Mn2Fe3Al4 (P-3m1), at 12 GPa by mBEEF (remark: doubtful: the cells may be in different spin or electronic states, so their differences needn't come from the stated change) => net magnetic moment 0.91 μB per atom
Sr2IrPt3In4 (P-4m2) by LDA => density of states within about 0.2 eV of the Fermi level 0.463 states/eV per atom
USn (I4_1/amd) by PBEsol => density of states within about 0.2 eV of the Fermi level 2.267 states/eV per atom, mean Fermi velocity 1.626 10⁵ m/s, spin polarisation near the Fermi level 57.44 %, largest spin moment on one atom 2.068 μB, energy relative to the P4/mmm structure -3.54 meV/atom
TiAl2 (Cmmm), +2.25% biaxial strain in the (100) plane by N12 => volume 15.9 Å³ per atom [experiment: unstrained TiAl2 (Cmmm): volume 16.09 Å³/atom (diffraction)]
Zr2IrCo (R-3m) by r2SCAN => elastic constant C33 258.6 GPa, elastic constant C44 58.40 GPa, highest zone-centre vibration of the computed cell 214.8 cm⁻¹, largest spin moment on one atom 1.653 μB, Poisson's ratio (Hill average) 0.339, longitudinal speed of sound in a polycrystal 4.918 km/s
Pb4Sb2S (I4/mmm) by HSE06 (remark: doubtful: it includes the strain energy of another functional's geometry) => formation energy 0.11 eV per atom
Au4InSb3 (Cmmm), -0.75% biaxial strain in the (010) plane by PBEsol => volume 22.2 Å³ per atom
FrKLuAgCl6 (F-43m) by SCAN => hole mass (harmonic mean over directions) 0.872 m_e